DFT results

ScRhGe [Pnma] / DFT-r2SCAN / shear modulus: 66 GPa / Young's modulus: 173 GPa
TlPaO3 [Pm-3m] / DFT-r2SCAN / volume: 17 Å³/atom
CaSb3O7 [Pnma] / DFT-r2SCAN / volume: 15 Å³/atom
FeSn2 [P6_222] / DFT-r2SCAN / largest atomic moment: 2.65 μB / magnetisation: 0.44 T / size of the spin polarisation at Fermi level: 6 % / lead of parallel spins over the best other order: 11 meV per magnetic atom; vs measured: FeSn2 (I4/mcm): ordered moment 1.7 μB (for Fe, at 5 K)